DFT results

DFT-PBEsol gives the AlTi₂C MAX phase (11-20) surface (6.1 Å film) a density of states within about 0.2 eV of the Fermi level of 0.729 states/eV per atom.
DFT-PBEsol predicts that the neutral V_Ti defect in PdTiSi₂ in #31 (32-atom cell) has a mean outward shift of the defect site's first shell of neighbours of -0.071 Å and a largest shift of a host atom of 0.370 Å.
r²SCAN+rVV10 predicts that a sheet of CdI2-type stannic selenide (2 layers) has a calculated smallest direct gap of 1.192 eV. In the lab, bulk SnSe2 (P-3m1) shows a smallest direct gap of 1.62 eV (optical measurement).
DFT-PBE predicts that the WSiGe (010) surface in #65 (4.0 Å film) (remark: doubtful: it includes the strain energy of another functional's geometry) has a surface energy of 1.8 J/m².
SevenNet-0 (machine-learned potential) gives PtNiGeSi in Pmn21 a volume of 15 Å³ per atom.
HSE06@PBE gives a sheet of ordered Mg₀.₅Zn₀.₅Br₂ in #12 (1 layer) a calculated smallest direct gap of 4.832 eV.
EAM (force field) predicts that Cu₃Au in #187 has an elastic constant C44 of 22.55 GPa.
DFT-r2SCAN gives the CuPt-ordered Al₀.₅Ga₀.₅As (11-20) surface (6.0 Å film) an electron affinity of 4.9 eV.
HSE06@PBE gives Sn₃MgO₄ in #8 a calculated band gap of 1.9 eV.
HSE06@PBE gives the CsCl-type caesium auride (110) surface in #221 (15.5 Å film) a calculated smallest direct gap of 1.621 eV.
DFT-r2SCAN predicts that Sc substituting for Ti in 1T-TiSe2 in P-3m1 (under -3.6% of biaxial strain in the (0001) plane, 1 in 9) (remark: doubtful: it includes the strain energy of another functional's geometry) has a substitution energy of -0.1 eV.
DFT-PBE gives the CuAuHf₄ (100) surface in #12 (17.2 Å film) a surface energy of 2.6 J/m².
HSE06@PBE predicts that the SiGeN₂O (100) surface in #4 (4.8 Å film) has a calculated band gap of 4.4 eV.
DFT-PBE gives the Cu₂Co (110) surface in #225 (3.9 Å film) a calculated band gap of 0.0 eV.
DFT-PBE gives the ZrHfCN (11-20) surface in #160 (9.8 Å film) a work function of 3.2 eV.
DFT (LDA) predicts that the fluorite-type nickel disilicide (111) surface (15.6 Å film) (remark: doubtful: it includes the strain energy of another functional's geometry) has a surface energy of 1.3 J/m².